First-principles data

orthorhombic Sr5Al2F16 (#68) was studied in r2SCAN+rVV10, where its density equals 4.09 g/cm³, its energy above competing phases equals 1 meV/atom and its cohesive energy equals 5.54 eV/atom.
monoclinic ScNb3O9 (#15) was studied in PBE0, where its net moment equals 0.00 μB/atom.
Within r2SCAN meta-GGA, rhombohedral Al31NbO48 (#146) is found to have a shear modulus of 145 GPa and a Young's modulus of 365 GPa.
Within HSE06 hybrid DFT, triclinic YWN2 (#2) is found to have a calculated least direct gap of 0.75 eV.
Na_i in monoclinic arsenic monosulfide (As4S4) (#15) was studied in r2SCAN+rVV10, against HSE06's band edges, where its defect's donor level, below the conduction-band bottom equals 0.85 eV, its defect's acceptor level, above the valence-band top equals 1.51 eV and its defect's deepest level, from the nearer band edge equals 0.85 eV.
Within DFT (PBEsol), SrPd2Pt3 (P6/mmm) is found to have a net moment of 0.00 μB/atom.
Within an estimate of Ce³⁺'s light (PBEsol ΔSCF and a learned potential's force constants), monoclinic Na3GdI6 (#14) is found to have an estimated Stokes shift of Ce³⁺ of 0.13 eV and an estimated width of each of Ce³⁺'s two emission bands at 300 K of 139 meV.
Within r2SCAN meta-GGA, tetragonal Nb4N5 (#87) is found to have an elongation of the equilibrium shape of 1, a flatness of the equilibrium shape of 1.04, a share of the equilibrium shape on its main form of face of 61 %, a mean surface energy of the equilibrium shape of 1.41 J/m², a formation energy of a 5 nm particle of -1.089 eV per atom and a sphericity of the equilibrium shape of 0.83.